Simulation summary

## Pt3TeSe5 [P3m1]
rev-vdW-DF2 results
density of states within about 0.4 eV of the Fermi level: 0.341 states/eV per atom

## beta-Si3N4
r²SCAN results
remark: doubtful: it includes the strain energy of another functional's geometry
formation energy: -1.33 eV/atom
measured: formation enthalpy = -828 kJ/mol, or -1.226 eV/atom (powder, 298.15 K, fluorine combustion calorimetry)